{"compound": "Ge8SSe7", "space_group": "Pm", "method": "PBE0@PBE", "calculated Eg [eV]": 1.76}
{"compound": "Zn6S3SeTe2", "space_group": "Pmm2", "method": "Stillinger-Weber (force field)", "volume per atom [Å³/atom]": 23.3}
{"compound": "NaMnCu2F7", "space_group": "C2/c", "method": "PBE+U", "formation energy per atom [eV/atom]": -2.33}
{"compound": "YScIn2N4", "space_group": "R-3m", "system": "R-3m chemical order, 33% hetero-pairs", "method": "DFT (PBEsol)", "formation energy per atom [eV/atom]": -0.90}
{"compound": "TaNbN", "space_group": "Cm", "system": "+0.8% uniaxial strain along [100]", "method": "DFT (PBE)", "volume per atom [Å³/atom]": 13.6}
{"compound": "α-ferric oxide", "method": "DFT (PBEsol)", "magnetization M [Bohr magnetons per atom]": 0.00, "lab value": "saturation moment per atom 0.002 μB (α (hematite), in a saturating field, along perpendicular to [111], weak ferromagnetic moment of canted antiferromagnet)"}
{"compound": "Ni4Si3Ge", "space_group": "Pm", "system": "uniaxial strain ε = +3% along [100]", "method": "DFT (PBE)", "longest Si bond length in the first coordination shell [angstrom]": 2.746, "average transverse strain [%]": -1.159}
{"compound": "HfTiSiGe", "space_group": "Pm", "method": "DFT (PBE)", "remark": "doubtful: it includes the strain energy of another functional's geometry", "formation energy per atom [eV/atom]": -0.65}
{"compound": "TiW6", "space_group": "Fmmm", "system": "+2.4% (001) biaxial strain, out-of-plane dimension fixed", "method": "EAM (force field)", "E_strain [meV/atom]": 33.77, "mean in-plane stress σ∥ (positive = tensile) [GPa]": 13.14}
{"compound": "δ′-NbN", "space_group": "P63/mmc", "system": "started as NiAs type", "method": "PET-MAD-S 1.6 (machine-learned potential)", "formation energy per atom [eV/atom]": -1.15, "lab value": "NbN (phase not stated): formation enthalpy -59 kcal/mol (298 K)"}
{"compound": "MnPd2", "space_group": "Pnma", "method": "DFT-LDA", "mean density of states in a window of roughly ±0.4 eV centred on EF [states/eV per atom]": 0.615, "largest single-site spin moment (m_max) [μ_B]": 3.619, "lab value": "ordered moment 4 μB (orthorhombic, powder, for Mn, sample with 32 at% Mn, neutron diffraction)"}
{"compound": "Ge3Si3N8", "space_group": "C2", "system": "biaxial ε∥ = -1.6%, (001) plane", "method": "DFT (PBEsol)", "volume per atom [Å³/atom]": 10.2}
{"compound": "alpha-CsSO2F", "space_group": "Pnma", "system": "-1% biaxial strain in the (001) plane", "method": "DFT (PBEsol)", "longest F bond length in the first coordination shell [angstrom]": 1.753, "strain perpendicular to the (001) plane [%]": 0.743}
{"compound": "NiPS3 (nickel phosphorus trisulfide)", "space_group": "C2/m", "system": "biaxial ε∥ = -0.75%, (001) plane", "method": "rVV10", "remark": "without LO-TO splitting", "maximum zone-center phonon frequency (no LO-TO splitting) [cm-1]": 538, "lab value": "unstrained NiPS3 (monoclinic layered, C2/m): highest zone-centre phonon 588.4 cm⁻¹ (single crystal, 300 K, Raman)"}
{"compound": "zinc-blende aluminum phosphide", "space_group": "F-43m", "system": "under 1.5 GPa pressure", "method": "r2SCAN+D3(BJ)", "static dielectric constant ε0": 9.4, "lab value": "AlP (F-43m) at ambient pressure: static permittivity 9.8 (300 K)"}
{"compound": "NbTe2 (niobium ditelluride)", "system": "two-dimensional crystal", "method": "DFT-LDA", "WF [eV]": 4.88}
{"compound": "TaSbO5", "space_group": "Cmcm", "method": "mBJ", "conduction-band effective mass [m0]": 0.44}
{"compound": "PtCu3", "space_group": "C2/m", "system": "biaxial ε∥ = -2.25%, (100) plane", "method": "r2SCAN meta-GGA", "length of lattice vector a [angstrom]": 8.760, "unit-cell parameter b [angstrom]": 2.671, "c-axis lattice parameter [angstrom]": 4.308, "theoretical density [g/cc]": 13.04, "mean nearest-neighbour (NN) spacing [angstrom]": 2.517, "d_min(Cu–first shell) [angstrom]": 2.500}
{"compound": "NaLiTaNbO6", "space_group": "R3", "system": "biaxial ε∥ = +1%, (10-10) plane", "method": "DFT (PBE)", "E_strain [meV/atom]": 1.312, "mean in-plane stress σ∥ (positive = tensile) [GPa]": 2.071}
{"compound": "NaCl-type scandium monosulfide", "method": "DFT (PBE)", "volume per atom [Å³/atom]": 17.8, "lab value": "volume 17.23 Å³/atom (diffraction)"}
{"compound": "TiSSe", "space_group": "P3m1", "system": "constrained to the HfSSe lattice", "method": "PBE+D3(BJ)", "calculated lowest direct band-gap energy E_dir [eV]": 0.249}
{"compound": "AgNiAsCl", "space_group": "R3m", "system": "biaxial ε∥ = +0.75%, (0001) plane", "method": "DFT (PBEsol)", "volume per atom [Å³/atom]": 17.5}
{"compound": "AlB3N4", "space_group": "Imm2", "system": "under 1 GPa pressure", "method": "PBE+D3(BJ)", "longest Al bond length in the first coordination shell [angstrom]": 1.694, "volumetric change [%]": -3.131}
{"compound": "TiF2Br2", "space_group": "Cmmm", "system": "biaxial ε∥ = -0.8%, (010) plane", "method": "MACE-MPA-0+D3(BJ) (machine-learned potential)", "lowest zone-centre optic mode frequency (negative when imaginary) [cm-1]": 56.85}
{"compound": "MoAsI", "space_group": "P-6m2", "method": "r2SCAN meta-GGA", "mean density of states in a window of roughly ±0.2 eV centred on EF [states/eV per atom]": 1.007}
{"compound": "La4CuCrO8", "space_group": "P4/mmm", "method": "PBE+U", "largest single-site spin moment (m_max) [μ_B]": 3.560}
{"compound": "Y3Sc2InN6", "space_group": "P2/m", "method": "DFT (PBEsol)", "calculated lowest direct band-gap energy E_dir [eV]": 0.455}
{"compound": "RuPtNi2Al4", "space_group": "R-3m", "method": "SevenNet-0 (machine-learned potential)", "remark": "without LO-TO splitting", "maximum zone-center phonon frequency (no LO-TO splitting) [cm-1]": 296}
{"compound": "Ca2TiVO6", "space_group": "P4/mmm", "method": "PET-OMat-S (machine-learned potential)", "remark": "without LO-TO splitting", "maximum zone-center phonon frequency (no LO-TO splitting) [cm-1]": 789}
{"compound": "Hf3N4 (hafnium(IV) nitride)", "space_group": "I-43d", "method": "GLLB-SC", "directionally averaged hole effective mass (harmonic mean) [m0]": 1.401}
{"compound": "CaPt2Al9", "space_group": "P6/mmm", "system": "+1% biaxial strain in the (0001) plane", "method": "DFT (PBEsol)", "remark": "doubtful", "mean density of states in a window of roughly ±0.4 eV centred on EF [states/eV per atom]": 0.342}
{"compound": "SnGeBi2Te5", "space_group": "P1", "system": "P1 order with 56% unlike pairs", "method": "DFT (PBEsol)", "theoretical density [g/cc]": 7.141, "mean nearest-neighbour (NN) spacing [angstrom]": 2.936, "length of lattice vector a [angstrom]": 7.442, "unit-cell parameter b [angstrom]": 7.543, "c-axis lattice parameter [angstrom]": 11.57}